{"compound": "WLaSrTlO6", "space_group": "F-43m", "method": "GGA-PBE", "hole effective mass mh* harmonically averaged over directions [mₑ]": 0.985}
{"compound": "GaSb", "space_group": "P4/mmm", "method": "GGA-PBE", "lowest zone-center optical phonon frequency (negative if imaginary) [cm⁻¹]": 26.90}
{"compound": "Cu3Au-type Pt3Mn", "system": "1.5 GPa", "method": "r²SCAN", "calculated band gap [eV]": 0.00}
{"compound": "Ga2AlN3", "space_group": "P-3m1", "method": "GW (G₀W₀@PBEsol)", "calculated band gap [eV]": 2.48, "lab value": "Ga2AlN3 (alloy, P63mc): band gap 4.09 eV (film, photoluminescence peak)"}
{"compound": "Ti3C2Ge MAX phase", "method": "GGA-PBEsol", "unit-cell parameter a [Å]": 3.066, "lattice parameter c [Å]": 17.72, "density [g/cc]": 5.529, "mean nearest-neighbour distance [Å]": 2.202, "shortest Ti nearest-neighbour distance [Å]": 2.076, "largest Ti–ligand distance in the first coordination shell [Å]": 2.178, "lab value": "a = 3.07, c = 17.76 Å, density 5.55 g/cm³ (theoretical density from lattice parameters)"}
{"compound": "HfZrO4 (HZO)", "space_group": "I41/amd", "method": "GGA-PBE", "enthalpy of formation [eV per atom]": -3.40}
{"compound": "TiKO3", "space_group": "P4mm", "method": "GGA-PBEsol", "enthalpy of formation [eV per atom]": -2.30}
{"compound": "HfCaAs2", "space_group": "R-3m", "system": "under biaxial strain of +0.5% in the (0001) plane", "method": "rev-vdW-DF2", "cell volume per atom [A^3/atom]": 22.9}
{"compound": "Bi4O3S3", "space_group": "C2", "method": "PBE+D3", "hole effective mass mh* harmonically averaged over directions [mₑ]": 0.470}
{"compound": "AlAuSSe", "space_group": "R3m", "method": "PET-OMat-S (machine-learned potential)", "remark": "without LO-TO splitting", "highest Γ-point phonon frequency [cm⁻¹]": 333}
{"compound": "zinkosite (zinc sulfate)", "method": "GGA-PBEsol", "remark": "doubtful: the cell may not be fully relaxed", "unit-cell parameter a [Å]": 8.617, "lattice parameter c [Å]": 4.771, "density [g/cc]": 3.906, "lab value": "a = 8.588, b = 6.74, c = 4.77 Å (298 K, X-ray powder diffraction, on the paper's own axes), density 3.8 g/cm³"}
{"compound": "NiEr3B5P2", "space_group": "Cmcm", "method": "GGA-PBE", "unit-cell parameter a [Å]": 3.440, "b-axis length [Å]": 16.74, "lattice parameter c [Å]": 9.816}
{"compound": "CoCa3K3Sb4", "space_group": "P63mc", "method": "GGA-PBE", "enthalpy of formation [eV per atom]": -0.54}
{"compound": "AlGaSe3", "space_group": "C2/m", "method": "PBE0@PBE", "calculated band gap [eV]": 1.56}
{"compound": "TiVO4", "space_group": "I-4m2", "system": "-3.6% uniaxial strain along [001]", "method": "GGA-PBE", "remark": "doubtful: the average over energy may be far from the value at the Fermi level itself, and can even change the other way", "density of states within about 0.2 eV of the Fermi energy [states/eV per atom]": 0.536, "near-EF spin polarization [%]": 92.31}
{"compound": "NbSiC2", "space_group": "P3m1", "system": "uniaxial ε_[0001] = +2.4%, ε⊥ = 0", "method": "GGA-PBEsol", "density of states within about 0.4 eV of the Fermi energy [states/eV per atom]": 0.232, "energy difference ΔE with respect to the unstrained lattice [meV per atom]": 8.968, "σ (uniaxial, tension positive) [GPa]": 9.973}